Calculated properties

As measured, ZrNCl (R-3m) has a volume of 17.29 Å³/atom (diffraction). We ran PBE+D3(BJ) on ZrNCl in R-3m and found that its V/N is 17.2 Å3/atom.
Experimentally, AlRu2Nb (Fm-3m) has a volume of 14.43 Å³/atom (diffraction). We ran LDA on Heusler AlRu₂Nb and found that its V/N is 14.1 Å3/atom.
Measurements on ZrC (Fm-3m) find a volume of 12.98 Å³/atom (298 K, diffraction). We ran r2SCAN on B1 ZrC and found that its V/N is 13.1 Å3/atom.
Measurements on unstrained Mg2GeO4 (Fd-3m) find a volume of 10.01 Å³/atom (diffraction). We ran PET-MAD-S 1.6 (machine-learned potential) on Mg2GeO4 in Fd-3m (+2.25% biaxial strain in the (001) plane) and found that its V/N is 10.3 Å3/atom.